DFT results

AlZn12MgLiGeF32 (space group P1) by r2SCAN+rVV10 -> net moment 0.0 μB/atom
Li2VO4H (space group P21) by HSE06 -> theoretical band gap 5.4 eV
(110)-oriented WTa2N5 surface (space group C2/m) by r2SCAN -> surface energy 1.2 J/m2
Mg2GeSiP4 (space group I-4) by HSE06 -> theoretical band gap 2.1 eV
(11-24)-oriented ZnSrSi surface (space group P63/mmc) by r2SCAN -> work function 3.4 eV
Al3W8N16 (space group R-3m), (0001) surface by r2SCAN -> work function 7.2 eV
TcO5P (space group P4/n) by r2SCAN -> bulk modulus 38 GPa
LaBO3 (space group P213) by r2SCAN -> shear modulus 16.4 GPa, Young's modulus 47 GPa
TiGe2O6 (space group C2/c) by PBEsol -> energy of formation -2.1 eV/atom
HgSe (space group P1) by r2SCAN+rVV10 -> volume 29 Å³/atom; vs lab value: HgSe (F-43m): volume = 28.15 Å³/atom (diffraction)
(10-1)-oriented Ta2Ti2Pd3O12 surface (space group C2/m) by r2SCAN+U (remark: may be polar) -> surface energy 1.2 J/m2
IrFeP6 (space group C2/m) by HSE06 -> theoretical band gap 0.0 eV
MgAg2I4 (space group I-4) by HSE06 -> theoretical least direct gap 3.48 eV
Ca11NaSb6 (space group P4/nmm) by r2SCAN+rVV10 -> density 3.52 g/cm³, energy above competing phases 56 meV/atom, cohesive energy 3.36 eV/atom, states at Fermi level 0.03 per eV per atom
ZrGe2 (space group I41/amd) by r2SCAN -> volume 18 Å³/atom; vs lab value: ZrGe2 (Cmcm): volume = 17.78 Å³/atom (diffraction)
AlZn2SbTe2 (space group Cc) by r2SCAN+rVV10 -> shear modulus 27 GPa, Young's modulus 69 GPa
AlMg2Sr2LiN4 (space group P1) by HSE06 -> theoretical band gap 2.8 eV
(001)-oriented Pt19Ni23 surface (space group Cmmm), slab: large by RPBE -> adsorption energy of H2O by RPBE -0.06 eV
BeSiB2As4 (space group I-4) by r2SCAN+rVV10 -> net moment 0.0 μB/atom
Sn2AuRh (space group P21/m) by r2SCAN -> energy of formation -0.2 eV/atom
Sr3LaAl2Ta2O12 (space group P-4m2), neutral O vacancy by r2SCAN -> change of the net moment by a vacancy -0.23 μB
Be10Cd9PbTe20 (space group I-4), H(i) center by r2SCAN+rVV10, against HSE06's band edges -> formation energy of interstitial H⁺ at the valence-band top 1.20 eV
CaO2 (space group C2/c) by HSE06 -> theoretical band gap 5.2 eV
CuZrH (space group P4/nmm) by r2SCAN -> net moment 0.0 μB/atom
face-centered cubic Ir by r2SCAN -> shear modulus 239 GPa, Young's modulus 593 GPa; vs lab value: shear modulus = 220.6 GPa, Young's modulus = 517 GPa
In2SiF6 (space group Fm-3m) by r2SCAN+rVV10 -> energy of formation -2.8 eV/atom
BeZnTe2 (space group R3m) by HSEsol -> net moment 0.0 μB/atom
Rb2NO2Br (space group Pbca) by DD-r2SCANH with spin-orbit coupling -> theoretical band gap 7.5 eV
ZnCo2N2 (space group P-3m1) by r2SCAN -> net moment 0.0 μB/atom
(01-13)-oriented AgBa6S5 surface (space group P-3m1) by PBEsol -> work function 2.3 eV
Mg2CaLi4Si2N6 (space group C2/m) by HSE06 -> theoretical least direct gap 4.74 eV
TiHfBa2O6 (space group Fm-3m) by an optimally tuned hybrid (PBE-based) -> tuned share of exact exchange at short range 23.1 %, spread of the Wannier function that it's tuned on 1.52 Å²